Simulation summary

Crystal & Symmetry & System & Theory & Remark & Result & experimental value \\
\hline
MgNiSn$_2$ (100) surface & Cmmm, No. 65 & 6.9 Å thin film & HSE12s & - & theoretical band gap 0.00 eV & - \\
RuCo$_2$Ni$_2$Al$_5$ & Cm, No. 8 & - & MACE-MPA-0 (machine-learned potential) & - & average volume per atom 12.2 Å3/atom & - \\
VWAsP & Pmn21 & - & r2SCAN+D3(BJ)-ATM & - & density of states N(E) averaged over approximately E$_F$ ± 0.2 eV 0.574 states/eV per atom & - \\
LuVO$_3$ (001) surface & Pnma, No. 62 & 5.1 Å thin film & rMS-RPBEl & doubtful: it includes the strain energy of another functional's geometry & surface energy 1.28 J m⁻² & - \\
FeSeO (010) surface & P2$_1$/c, No. 14 & 5.2 Å thin film & DFT (r2SCAN) & doubtful: the gap is so narrow that the bands may be crossed or inverted & theoretical band gap 0.10 eV & - \\
Cs$_2$PtH$_4$ (100) surface & P4$_2$/mnm, No. 136 & 15.2 Å thin film & hybrid DFT (HSE06) & - & surface energy 0.17 J m⁻² & - \\
SrPt$_2$GaGe (100) surface & P4/nmm, No. 129 & 4.3 Å thin film & DFT (PBEsol) & doubtful & electron work function 3.22 eV & - \\
RhPdGa (110) surface & I4mm, No. 107 & 12.3 Å thin film & DFT (r2SCAN) & - & density of states N(E) averaged over approximately E$_F$ ± 0.2 eV 0.633 states/eV per atom & - \\
Sr2PtH4 & I4/mmm & neutral Sr vacancy, 35-atom cell & hybrid DFT (HSE06) & - & theoretical largest gap near E$_F$ 1.358 eV; theoretical HOMO-LUMO energy gap ΔE$_{HL}$ 1.358 eV & - \\
Mg$_2$NbPd$_3$ (101) surface & P4/mmm, No. 123 & 14.1 Å thin film & hybrid DFT (HSE06) & - & electron work function 3.83 eV & - \\
Al5GaPAs2Sb3 & Cm & - & DFT (r2SCAN) & - & harmonic average of the effective mass of holes over crystal directions 0.221 m0; excess enthalpy over a mechanical mixture of Cm Ga$_6$PAs$_2$Sb$_3$ and Cm Al$_6$PAs$_2$Sb$_3$ 9.954 meV per atom & - \\
BaSnO$_3$ (11$\bar{2}$0) surface & R$\bar{3}$, No. 148 & 11.4 Å thin film & rMS-RPBEl & - & conduction band minimum below the vacuum level 2.37 eV & BaSnO3 (Pm-3m): electron affinity 3.91 eV \\
BaSrAg2Zn2 & P-3m1 & (11-20) surface, 4.6 Å film & optB88-vdW & doubtful: it includes the strain energy of another functional's geometry & surface energy 0.95 J m⁻² & - \\
In$_3$PSb$_2$ & P3m1, No. 156 & - & MS0 & - & theoretical HOMO-LUMO energy gap ΔE$_{HL}$ 0.000 eV & - \\
SrPtGa$_3$ & C2/c, No. 15 & silicon-on-gallium substitution (5-fold site), on 1 of 18 sublattice sites & DFT-LDA & - & density of states N(E) averaged over approximately E$_F$ ± 0.4 eV 0.340 states/eV per atom & - \\
Ca$_2$In$_3$ (100) surface & Fdd2, No. 43 & 5.4 Å thin film & hybrid DFT (HSE06) & - & electron work function 3.39 eV & - \\
Ni$_2$Au$_3$CuSn$_6$ & P$\bar{3}$1m, No. 162 & - & DFT (PBEsol) & without LO-TO splitting & top zone-centre optical mode 235 cm⁻¹ & - \\
ZrMn6AlSn5 & P-6m2 & - & DFT-LDA & - & density of states N(E) averaged over approximately E$_F$ ± 0.4 eV 0.617 states/eV per atom; degree of spin polarisation around E$_F$ -2.05 %; max. atomic spin moment m$_s$ 2.426 Bohr magnetons & - \\
MoMn$_2$Al & Fm$\bar{3}$m, No. 225 & neutral molybdenum vacancy, 32-site supercell, all Δμ = 0 relative to the elemental phases & PET-OMat-S (machine-learned potential) & - & formation enthalpy 2.67 eV & - \\
delafossite YCuO$_2$ & R$\bar{3}$m, No. 166 & lead-on-yttrium substitution, on 1 of 7 sublattice sites & DFT (r2SCAN) & - & theoretical largest gap near E$_F$ 2.833 eV; theoretical HOMO-LUMO energy gap ΔE$_{HL}$ 0.159 eV & undoped YCuO2 (phase not stated): optical gap 3.5 eV \\
Mg$_5$AgIn$_4$ (110) surface & P4/mmm, No. 123 & 6.9 Å thin film & hybrid DFT (HSE06) & - & density of states N(E) averaged over approximately E$_F$ ± 0.2 eV 0.477 states/eV per atom & - \\
ordered Nb$_5$Mo$_{0.5}$W$_{0.5}$ & C2/m, No. 12 & - & HSEsol & doubtful: it includes the strain energy of another functional's geometry & excess enthalpy over a mechanical mixture of P$\bar{3}$m1 Nb$_5$Mo and P$\bar{3}$m1 Nb$_5$W -0.462 meV per atom & - \\
ordered Sn$_{0.25}$Ge$_{0.75}$ (010) surface & Imm2, No. 44 & H-terminated 13.7 Å slab & hybrid DFT (HSE06) & - & ionisation energy 4.45 eV & - \\
PtNi$_3$Si$_4$ (010) surface & P2$_1$/m, No. 11 & 3.4 Å thin film & DFT (r2SCAN) & - & mean nearest-neighbour (NN) spacing 2.268 Å; slab thickness between the outermost nuclei 2.715 Å; separation of the closest pair of atoms 2.229 Å & - \\
Ca$_2$AgIn$_5$ & I4/mmm, No. 139 & - & DFT (r2SCAN) & - & density of states N(E) averaged over approximately E$_F$ ± 0.4 eV 0.440 states/eV per atom & - \\
KSrSb & P63/mmc & (10-10) surface, 15.0 Å film & SCAN+rVV10 & doubtful & electron work function 3.63 eV & - \\
La2NiAl4Ge2 & I4/mmm & (100) surface, 6.3 Å film & PET-OMat-S (machine-learned potential) & - & surface energy 0.97 J m⁻² & - \\
Y$_2$Pt$_3$CuGe$_4$ & P$\bar{4}$m2, No. 115 & neutral yttrium vacancy, 30-atom supercell & mBEEF & - & density of states N(E) averaged over approximately E$_F$ ± 0.4 eV 0.442 states/eV per atom & - \\
MnAl$_2$O$_4$ spinel & Fd$\bar{3}$m, No. 227 & - & DFT (r2SCAN) & not the ground state & Debye temperature (elastic) 700.1 K & - \\
Ni3Sn-type Ni$_3$In (0001) surface & - & 10.4 Å thin film & hybrid DFT (HSE06) & - & magnetic moment 0.50 μB/atom & - \\
CoNi (10$\bar{1}$1) surface & P$\bar{3}$m1, No. 164 & 6.2 Å thin film & EAM (force field) & - & surface energy 3.61 J m⁻² & - \\
orthorhombic CaTiO3 & Pnma & Mg substituting for Ca, 1 in 8 & SCAN0 & - & theoretical largest gap near E$_F$ 5.095 eV; theoretical HOMO-LUMO energy gap ΔE$_{HL}$ 5.095 eV & undoped CaTiO3 (Pnma): band gap 3.24 eV (powder, diffuse reflectance) \\